* Nb4RuBa3LiO15 (Pmc21): r²SCAN mean atomic volume 13.3 A^3/atom
* RuAu2Se3 (P1): r2SCAN+rVV10 mean atomic volume 20.6 A^3/atom
* Ni(BF4)F2 (P-1): r2SCAN+U mean atomic volume 13.1 A^3/atom
* WBi (Cmce): r2SCAN+rVV10 mean atomic volume 24.4 A^3/atom
* Au2AgTiP5 (P21/m): r2SCAN+rVV10 mean atomic volume 19.9 A^3/atom
* SrZnS2 (Pca21): r²SCAN mean atomic volume 24.0 A^3/atom
* Al2AuCr (P-3m1): r²SCAN mean atomic volume 16.7 A^3/atom
* GaS2 (Cc): r2SCAN+rVV10 mean atomic volume 22.3 A^3/atom
* Sr5GeP2 (P212121): r²SCAN mean atomic volume 31.7 A^3/atom
* GdBrCl (R3m): r2SCAN+rVV10 mean atomic volume 27.8 A^3/atom
* NiPd2F6 (P21/c): r2SCAN+U+rVV10 mean atomic volume 12.7 A^3/atom
* CaB2O4 (Pccn): r²SCAN mean atomic volume 9.1 A^3/atom; vs observed: volume = 10.35 Å³/atom (diffraction)